Calculated properties

sodium metaborate (NaBO2) (space group I-42d) by HSE12s -> calculated lowest direct bandgap 8.823 eV
Ga6P2As3Sb (space group P-4m2) by PET-OMAD-S+D3(BJ) (machine-learned potential) -> lowest zone-center optical phonon frequency (negative if imaginary) 45.51 cm-1
Nb2V3Al (space group R-3m) by HSE06 hybrid DFT -> bulk modulus B_0 189 GPa
RbSnAs (space group R3m), lattice fixed to that of KSnAs by GGA-PBEsol -> calculated bandgap energy 0.5 eV
Ti4Ta4CrMo (space group P-1), biaxial ε_∥ = -3.6%, (001) plane by HSE06 hybrid DFT -> volume per atom 16 A^3/atom
half-Heusler TiIrAs by GGA-PBEsol -> elastic modulus C44 81.67 GPa, ν (Hill average) 0.341, longitudinal sound speed in the polycrystalline material 5.163 km/s, transverse sound velocity v_t of the polycrystalline aggregate 2.536 km/s, Debye temperature from elastic wave velocities 330.4 K
chalcostibite CuSbS2 (space group Pnma) by HSE06 hybrid DFT (remark: without LO-TO splitting) -> highest optical phonon frequency at Γ 349 cm-1 [experiment: CuSbS2 (chalcostibite, Pnma): highest zone-centre phonon 335 cm⁻¹ (film, Raman)]
RbCsI2S6 (space group Pm) by TASK -> calculated bandgap energy 1.9 eV
La4Mg3Ga (space group R-3m), under uniaxial strain of -1.5% in the [1-100] direction by MACE-MPA-0 (machine-learned potential) (remark: without LO-TO splitting) -> highest optical phonon frequency at Γ 201 cm-1
MgTiSiO5 (space group Cc) by r2SCAN meta-GGA -> calculated bandgap energy 3.4 eV
HfNbN2 (space group P-3m1) by AM05 -> volume per atom 11 A^3/atom
Pd2B (space group Pnnm) by GGA-PBEsol -> N(E) within ~0.4 eV of E_F 0.264 states/eV per atom